HSE06 hybrid DFT gives Sn$_{2}$Ru$_{2}$LaSr [P4mm] (remark: doubtful: it includes the strain energy of another functional's geometry) an E$_{f}$ of -0.54 eV/atom.
rVV10 gives Cu$_{2}$SiO$_{3}$ [Cmc2$_{1}$] (-0.8% (100) biaxial strain) a minimum optical phonon frequency ω$_{min}$ at the Γ point (imaginary modes negative) of 58.37 cm-1.
r2SCAN meta-GGA gives NiTaSi [F-43m] (-1% (001) biaxial strain) an in-plane ρλ product of 9.360 10⁻¹⁶ Ω m², a bulk resistivity × MFP, c direction of 9.656 10⁻¹⁶ Ω m², an E$_{strain}$ of 2.863 meV/atom and an average in-plane stress (tensile positive) of -3.119 GPa.
r2SCAN meta-GGA gives Sn5Ge2Si3 [Imm2] a N(E) within ~0.2 eV of E$_{F}$ of 0.076 states/eV per atom.
OFR2 gives SrSi$_{2}$ [P6$_{3}$/mmc] a cell volume per atom of 22.8 Å³ per atom. Experiment gives SrSi2 (P4332) a volume of 23.04 Å³/atom (diffraction).
r2SCAN+rVV10 gives Ga$_{2}$Ca$_{2}$S$_{5}$ [P-3m1] a computed min. direct gap of 1.125 eV.
DFT-LDA gives Al$_{2}$GaGe [R3m] a N(E) within ~0.2 eV of E$_{F}$ of 0.263 states/eV per atom and an avg. Fermi velocity v$_{F}$ of 10.39 10⁵ m/s.
HSE06 hybrid DFT gives CdY2Ag [Fm-3m] a computed energy band gap of 0.00 eV.